C6H8CoO4 (P2/c): calculated and measured properties

Volume. Calculations give 9.04 Å³/atom with r2SCAN+rVV10. In the lab it is 9.47 Å³/atom (295 K, diffraction).